MgCdSTe in #160, -1% (11-20) biaxial strain by DFT-PBE → length of lattice vector a 4.326 Å, unit-cell edge length c 21.35 Å, crystallographic density Dx 4.228 g/cm³, mean distance to the closest neighbouring atom 2.614 Å, minimum first-shell coordination distance d_min of Te 2.777 Å, first-shell Te bond distance (max.) 2.807 Å
BiSb3SeTe5 in Cm, -2% biaxial strain in the (001) plane by r2SCAN+D3(BJ) → length of lattice vector a 7.238 Å, lattice constant b 4.180 Å, unit-cell edge length c 21.08 Å, crystallographic density Dx 6.771 g/cm³, mean distance to the closest neighbouring atom 3.002 Å, minimum first-shell coordination distance d_min of Te 2.971 Å
AlB₃N₂P₂ in #156, at 1 gigapascals by PBE+D3(BJ) → length of lattice vector a 2.697 Å, unit-cell edge length c 12.22 Å, crystallographic density Dx 3.224 g/cm³, mean distance to the closest neighbouring atom 1.730 Å, minimum first-shell coordination distance d_min of B 1.545 Å, first-shell B bond distance (max.) 1.638 Å
Cs2LaYZn2Te6 in C2/m, +2% uniaxial strain along [001] by DFT-PBE → length of lattice vector a 17.20 Å, lattice constant b 4.511 Å, unit-cell edge length c 12.23 Å, crystallographic density Dx 4.864 g/cm³, mean distance to the closest neighbouring atom 2.981 Å, minimum first-shell coordination distance d_min of Zn 2.673 Å
TiVO₄ in #8, +1.2% (010) biaxial strain by DFT-PBE → length of lattice vector a 12.27 Å, lattice constant b 3.716 Å, unit-cell edge length c 6.617 Å, crystallographic density Dx 3.743 g/cm³, mean distance to the closest neighbouring atom 1.833 Å, minimum first-shell coordination distance d_min of V 1.712 Å
SnGeSi₄ in #44 by DFT-PBEsol → length of lattice vector a 3.992 Å, lattice constant b 3.998 Å, unit-cell edge length c 16.98 Å, crystallographic density Dx 3.721 g/cm³, mean distance to the closest neighbouring atom 2.421 Å, minimum first-shell coordination distance d_min of Ge 2.413 Å
Hf₂ZrTiO₈ in #21, +1% (001) biaxial strain by DFT-PBEsol → length of lattice vector a 5.612 Å, lattice constant b 10.45 Å, unit-cell edge length c 5.497 Å, crystallographic density Dx 6.428 g/cm³, mean distance to the closest neighbouring atom 2.005 Å, minimum first-shell coordination distance d_min of Ti 1.954 Å
GeSnO3 in Amm2 by DFT-PBE → length of lattice vector a 4.015 Å, lattice constant b 5.831 Å, unit-cell edge length c 5.935 Å, crystallographic density Dx 5.720 g/cm³, mean distance to the closest neighbouring atom 1.985 Å
WRuP2 in Pmn21 by DFT-PBEsol → length of lattice vector a 3.040 Å, lattice constant b 5.801 Å, unit-cell edge length c 6.223 Å, crystallographic density Dx 10.50 g/cm³, mean distance to the closest neighbouring atom 2.432 Å, minimum first-shell coordination distance d_min of W 2.440 Å
D022 VNi3 in I4/mmm, at 3 GPa by DFT-PBEsol → length of lattice vector a 3.466 Å, unit-cell edge length c 7.081 Å, crystallographic density Dx 8.865 g/cm³, mean distance to the closest neighbouring atom 2.451 Å, minimum first-shell coordination distance d_min of Ni 2.451 Å, first-shell Ni bond distance (max.) 2.477 Å; vs measured: VNi3 (D022, I4/mmm) at ambient pressure: a = 3.542, c = 7.173 Å
Ba2ZrTiO6 in P4mm by DFT-PBEsol → length of lattice vector a 5.747 Å, unit-cell edge length c 4.180 Å, crystallographic density Dx 6.130 g/cm³, mean distance to the closest neighbouring atom 2.139 Å
Sc₄GeAlC₂ in #187, [0001] axis strained uniaxially by -1.5% by DFT-PBE → length of lattice vector a 3.311 Å, unit-cell edge length c 14.34 Å, crystallographic density Dx 3.701 g/cm³, mean distance to the closest neighbouring atom 2.463 Å, minimum first-shell coordination distance d_min of Sc 2.271 Å, first-shell Sc bond distance (max.) 2.272 Å
Cu₂HgSiSe₄ in #82, at 2 gigapascals by DFT-PBEsol → length of lattice vector a 5.555 Å, unit-cell edge length c 11.15 Å, crystallographic density Dx 6.480 g/cm³, mean distance to the closest neighbouring atom 2.361 Å, minimum first-shell coordination distance d_min of Se 2.307 Å, first-shell Se bond distance (max.) 2.612 Å; vs measured: Cu2HgSiSe4 (wurtz-stannite, Pmn21) at ambient pressure: density 6.248 g/cm³ (300 K, X-ray)
Li2TaNbO6 in P4/m, at 20 GPa by DFT-PBE → length of lattice vector a 5.204 Å, unit-cell edge length c 3.843 Å, crystallographic density Dx 6.122 g/cm³, mean distance to the closest neighbouring atom 2.000 Å, minimum first-shell coordination distance d_min of Ta 1.922 Å, first-shell Ta bond distance (max.) 1.950 Å
Ba₂Mn₂Sb₂O in #194, +2% (0001) biaxial strain by DFT-PBEsol → length of lattice vector a 4.738 Å, unit-cell edge length c 19.33 Å, crystallographic density Dx 5.692 g/cm³, mean distance to the closest neighbouring atom 2.539 Å, minimum first-shell coordination distance d_min of Ba 2.736 Å, first-shell Ba bond distance (max.) 3.518 Å; vs measured: unstrained Ba2Mn2Sb2O (P63/mmc): a = 4.703, c = 19.94 Å (295 K, powder X-ray diffraction)
Ba₂ZrSi₂O₈ in #100, +1.5% (001) biaxial strain by DFT-PBE → length of lattice vector a 8.974 Å, unit-cell edge length c 5.180 Å, crystallographic density Dx 4.378 g/cm³, mean distance to the closest neighbouring atom 1.843 Å, minimum first-shell coordination distance d_min of Si 1.606 Å, first-shell Si bond distance (max.) 1.690 Å
gallium monophosphide in #166 by DFT-PBEsol → length of lattice vector a 3.829 Å, unit-cell edge length c 19.07 Å, crystallographic density Dx 4.143 g/cm³, mean distance to the closest neighbouring atom 2.287 Å; vs measured: GaP (zincblende, F-43m): density 4138 kg/m³ (298 K)
RbCrSe₂O₆ in #186 by PBE+U → length of lattice vector a 5.526 Å, unit-cell edge length c 12.81 Å
Sn₂OF₂ in #12, +0.5% (001) biaxial strain by rev-vdW-DF2 → length of lattice vector a 9.256 Å, lattice constant b 7.946 Å, unit-cell edge length c 5.160 Å, crystallographic density Dx 5.150 g/cm³, mean distance to the closest neighbouring atom 2.135 Å, minimum first-shell coordination distance d_min of O 2.079 Å; vs measured: Sn2OF2 (C2/m): a = 9.296, b = 8.076, c = 5.074 Å (diffraction structure determination, on the paper's own axes); unstrained Sn2OF2 (C2/m): density 5.11 g/cm³ (single crystal, measured density)
ScNbGa₂Sb₂ in #38, +1.6% (001) biaxial strain by DFT-PBEsol → length of lattice vector a 3.994 Å, lattice constant b 4.004 Å, unit-cell edge length c 14.82 Å, crystallographic density Dx 7.298 g/cm³, mean distance to the closest neighbouring atom 2.832 Å, minimum first-shell coordination distance d_min of Nb 2.897 Å
Ga₂NAs in #156, +1.2% (0001) biaxial strain by DFT-PBEsol → length of lattice vector a 3.614 Å, unit-cell edge length c 5.989 Å, crystallographic density Dx 5.598 g/cm³, mean distance to the closest neighbouring atom 2.098 Å, minimum first-shell coordination distance d_min of N 1.948 Å, first-shell N bond distance (max.) 2.145 Å
ZrTiSi₄ in #59, +3% (010) biaxial strain by DFT-r2SCAN → length of lattice vector a 3.714 Å, lattice constant b 3.563 Å, unit-cell edge length c 14.68 Å, crystallographic density Dx 4.297 g/cm³, mean distance to the closest neighbouring atom 2.549 Å, minimum first-shell coordination distance d_min of Si 2.383 Å
InAl5 in P2/m, +1.2% uniaxial strain along [001] by DFT-PBE → length of lattice vector a 5.109 Å, lattice constant b 2.981 Å, unit-cell edge length c 7.289 Å, crystallographic density Dx 3.735 g/cm³, mean distance to the closest neighbouring atom 2.870 Å, minimum first-shell coordination distance d_min of In 2.958 Å
BaMn₂B₂O₆ in #140 by PBE+U → length of lattice vector a 9.611 Å, unit-cell edge length c 7.049 Å
GeSi₂N₄ in #6 by DFT-PBE → length of lattice vector a 7.790 Å, lattice constant b 2.987 Å, unit-cell edge length c 7.819 Å, crystallographic density Dx 3.883 g/cm³, mean distance to the closest neighbouring atom 1.758 Å, angle β between the conventional lattice vectors a and c 119.7 °
MoP2 in C2/m, +1.5% biaxial strain in the (001) plane by DFT-PBE → length of lattice vector a 8.646 Å, lattice constant b 3.214 Å, unit-cell edge length c 7.478 Å, crystallographic density Dx 5.807 g/cm³, mean distance to the closest neighbouring atom 2.418 Å, minimum first-shell coordination distance d_min of P 2.236 Å; vs measured: MoP2 (C2/m): c = 7.472 Å (X-ray diffraction, on the paper's own axes)
CdZnTe₂ in #115, [001] axis strained uniaxially by -0.8% by DFT-PBE → length of lattice vector a 4.524 Å, unit-cell edge length c 6.388 Å, crystallographic density Dx 5.498 g/cm³, mean distance to the closest neighbouring atom 2.734 Å, minimum first-shell coordination distance d_min of Zn 2.697 Å, first-shell Zn bond distance (max.) 2.697 Å
Ga₄As₃Bi in #25 by DFT-r2SCAN → length of lattice vector a 4.120 Å, lattice constant b 8.260 Å, unit-cell edge length c 5.837 Å, crystallographic density Dx 5.957 g/cm³, mean distance to the closest neighbouring atom 2.493 Å, minimum first-shell coordination distance d_min of As 2.445 Å
SiGe in #44 by DFT-PBE → length of lattice vector a 3.965 Å, lattice constant b 11.88 Å, unit-cell edge length c 5.598 Å, crystallographic density Dx 3.806 g/cm³, mean distance to the closest neighbouring atom 2.395 Å, minimum nearest-neighbour distance for Si 2.365 Å
WMoO6, sheet by DFT-PBEsol → length of lattice vector a 3.715 Å, lattice constant b 3.806 Å, mean distance to the closest neighbouring atom 1.780 Å, vertical distance between the top and bottom atoms 6.321 Å
MgY₂NiAg in #65 by DFT-PBEsol → length of lattice vector a 10.68 Å, lattice constant b 11.14 Å, unit-cell edge length c 3.609 Å, crystallographic density Dx 5.703 g/cm³, mean distance to the closest neighbouring atom 2.784 Å, minimum first-shell coordination distance d_min of Ni 2.561 Å
SnGeSi₂O₈ in #71 by DFT-PBEsol → length of lattice vector a 5.751 Å, lattice constant b 6.153 Å, unit-cell edge length c 6.313 Å, crystallographic density Dx 5.583 g/cm³, mean distance to the closest neighbouring atom 1.826 Å, minimum first-shell coordination distance d_min of Si 1.785 Å